Simulation summary

According to PET-OMAD-S (machine-learned potential), CuTa5 (No. 123) has a formation energy of 0.06 eV per atom. At the r2SCAN level, PbCaLi4P2H2 (No. 12) (superlattice, 2/2 stacking) shows an average distance between Pb and its 17 nearest neighbours of 3.203 angstrom and an average distance between Ca and its 17 nearest neighbours of 3.082 angstrom. At the HSE06 level, Al4In2YGd (No. 123) (superlattice, 2/2 stacking) shows a near-Fermi-level density of states (DOS, window half-width ≈ 0.4 eV) of 0.322 states/eV per atom, a near-E_F spin polarization of -3.96 % and a largest on-site spin moment of 7.149 Bohr magnetons. According to evGW@r2SCAN, Nb2CoIrSi2 (P-4m2) (2 + 2 superlattice) has a calculated electronic band gap of 0.62 eV. At the SCAN+rVV10 level, MgSiAsP (No. 81) (superlattice, 2/2 stacking) shows a m_e* of 0.36 mₑ. At the PBEsol level, Zr6SnPb (P-6m2) (1 + 1 superlattice) shows a formation energy of -0.32 eV per atom. At the HSE06 level, ZnSiSbAs (C2) (3 + 3 superlattice) shows a V/N of 24.5 Å^3/atom. At the r2SCAN level, PrLaS2Cl2 (No. 99) (superlattice, 1/1 stacking) (remark: doubtful: the cell isn't fully relaxed) shows a magnetic moment per atom of 0.33 μB per atom. According to PET-OMat-S (machine-learned potential), Zn2Rh2Ir2TiTa (No. 115) (superlattice, 1/1 stacking) has a modulus of rigidity (Hill average) of 75.42 GPa, a VRH Young's modulus of 202.5 GPa, a Hill-averaged Poisson ratio of 0.343, a polycrystalline longitudinal sound velocity of 4.847 km s⁻¹, a v_t (polycrystal) of 2.372 km s⁻¹ and a θ_D from elastic constants of 323.7 K. At the PBEsol level, ScCsO2 (No. 166) shows a formation energy of -2.67 eV per atom. At the SCAN level, CdMgTe2 (No. 123) shows a formation energy of -0.60 eV per atom. According to PBEsol, wurtzite cadmium sulphide has a modulus of rigidity (Hill average) of 17.32 GPa, a VRH Young's modulus of 47.52 GPa, a C11 of 86.03 GPa, a C12 of 52.71 GPa, a C13 of 45.37 GPa and a C33 of 95.80 GPa. Experimentally, it has a shear modulus of 15 GPa (hexagonal, 293 K, polycrystal average from single-crystal data), a Young's modulus of 42 GPa (hexagonal, 293 K, polycrystal average from single-crystal data), a C11 of 90.7 GPa, a C12 of 53.21 GPa (hexagonal, single crystal, 298 K), a C13 of 51 GPa and a C33 of 94.8 GPa (wurtzite). According to LDA, LaScAl2O6 (P4/mmm) (2 + 2 superlattice) has a directionally averaged hole effective mass (harmonic mean) of 1.806 mₑ. At the PBEsol level, ZnSrPF (No. 129) shows a photon energy at which the absorption coefficient reaches 10 μm⁻¹ of 2.603 eV, a reflectance (589 nm) of 29.32 %, a refractive index at 589 nm of 3.361, a k at 589 nm of 0.027, a refractive index at 193 nm of 0.728 and a k at 193 nm of 1.914. According to HSE06@PBE, a sheet of In2SeS (two layers, turned 180°, S over Se) (remark: doubtful) has an ionization potential of 6.13 eV. According to r2SCAN, Na2K2PoTe (No. 99) (superlattice, 1/1 stacking) has a m_e* of 0.22 mₑ. At the PBEsol level, Pt3TaMg2 (No. 123) shows a formation energy of -0.76 eV per atom. According to RPA@r2SCAN, niobium monosulfide (No. 187) has a formation energy of -1.12 eV per atom. At the Stillinger-Weber (force field) level, Zn2SeS (P-4m2) (3 + 3 superlattice) shows a V/N of 21.3 Å^3/atom. According to HSE06, IrHfSi (No. 62) has a V/N of 15.6 Å^3/atom. At the MACE-MPA-0 (machine-learned potential) level, MoMnCoGa (F-43m) shows a modulus of rigidity (Hill average) of 62.85 GPa, a VRH Young's modulus of 169.4 GPa, a C11 of 219.7 GPa, a C12 of 167.5 GPa, a C44 of 111.5 GPa and a max. Γ phonon freq. (computed cell) of 227.6 cm-1. At the revTPSS level, Cr2V (No. 227) shows a V/N of 12.1 Å^3/atom. At the GW (G0W0@r2SCAN) level, t-zirconium dioxide shows a calculated electronic band gap of 5.74 eV. As measured, ZrO2 (P42/nmc) has a band gap of 5.8 eV (tetragonal). At the PET-OMAD-S (machine-learned potential) level, InSnCu2 (P-3m1) (2 + 2 superlattice) shows a modulus of rigidity (Hill average) of 26.51 GPa, a VRH Young's modulus of 71.95 GPa, a Hill-averaged Poisson ratio of 0.357, a polycrystalline longitudinal sound velocity of 3.807 km s⁻¹, a v_t (polycrystal) of 1.796 km s⁻¹ and a θ_D from elastic constants of 228.7 K. At the PBEsol+DMFT level, TiAu5 (Cmmm) shows a largest screened d-shell local moment in the paramagnetic phase of 0.668 Bohr magnetons, a largest instantaneous d-electron local moment of 1.736 Bohr magnetons and a QP mass enhancement of 1.451. At the r2SCAN level, LiSmTe2 (R-3m) (remark: doubtful: the cell isn't fully relaxed) shows a V/N of 30.4 Å^3/atom. At the PBEsol level, Ni4LuYSb2 (No. 187) (superlattice, 1/1 stacking) shows a near-Fermi-level density of states (DOS, window half-width ≈ 0.4 eV) of 0.622 states/eV per atom. According to MACE-MPA-0+D3(BJ) (machine-learned potential), Ge2InGaBi2Se2 (No. 156) (superlattice, 2/2 stacking) has a V/N of 28.9 Å^3/atom. At the r2SCAN level, Pd2Ti2SiGe (No. 31) shows a formation energy of -0.81 eV per atom. At the PBEsol level, YSF (C2/m) (remark: doubtful) shows a directionally averaged hole effective mass (harmonic mean) of 1.044 mₑ. At the r2SCAN+SOC level, Ga8La2MgCa (No. 115) (superlattice, 1/1 stacking) shows a near-Fermi-level density of states (DOS, window half-width ≈ 0.4 eV) of 0.521 states/eV per atom. At the AM05 level, NiRh2W (No. 139) shows a near-Fermi-level density of states (DOS, window half-width ≈ 0.4 eV) of 0.947 states/eV per atom.